Calculated properties

With PBE0, we obtain for Al3P2As in P3m1 (+6.75% shear strain between [1-100] and [11-20]) a calculated lowest direct band-gap energy E_dir of 3.690 eV. With PW91, we obtain for CrTiCN in P4/mmm (-1% uniaxial strain along [100]) (remark: not the ground state) a calculated bandgap of 0.00 eV. Calculations on V3CP in Cmcm with PBE yield a net magnetic moment μ of 0.00 Bohr magnetons per atom. Calculations on GeSi2O6 in C222 (at 3 GPa) with PBE+D3(BJ) yield a conduction-band effective mass of 0.56 m₀. With revPBE, we obtain for Li2PbGeTe4 in I-4 a calculated bandgap of 0.19 eV. Calculations on a sheet of BiSbSe2Te with SCAN yield an IP of 5.81 eV. With LDA, we obtain for InBN2 in P-62m an E_f of -0.33 eV/atom. With LDA, we obtain for LiPtAuGa in F-43m a volume of 14.6 A^3/atom. Calculations on MgScYO4 in Aem2 (at 3 GPa) with r2SCAN yield a conduction-band effective mass of 1.15 m₀. With vdW-DF-C09, we obtain for BaPd2Sb2 in P4/mmm a N(E) within ~0.2 eV of EF of 0.394 states/eV per atom. With mBJ, we obtain for Pb2ZrSnO6 in I4/m a conduction-band effective mass of 0.37 m₀. Calculations on GaSi2VO8 in I-4m2 with LDA yield a volume of 9.2 A^3/atom. With AM05, we obtain for antiperovskite Mn3ZnC in Pm-3m (spins alternating (111) planes) a N(E) within ~0.4 eV of EF of 0.989 states/eV per atom, a largest local magnetic moment (spin contribution) of 1.671 μB and a total energy relative to the ferromagnetically initialized calculation of 30.92 meV per Mn atom. In experiments on Mn3ZnC (cubic, Pm-3m), the ordered moment is 1.6 μB (for Mn, ferromagnetic cubic phase, between 233 K and 380 K). Calculations on MoRu in P-6m2 with PBEsol yield a volume of 14.3 A^3/atom. With GW (G0W0@PBEsol), we obtain for scheelite-type YVO4 in I41/a a calculated bandgap of 4.76 eV. Experiment gives YVO4 (zircon, I41/amd) a band gap of 3.8 eV (single crystal, optical absorption and reflectance). Calculations on CdSnSTe in R3m with PET-OMat-S (machine-learned potential) yield a volume of 32.5 A^3/atom.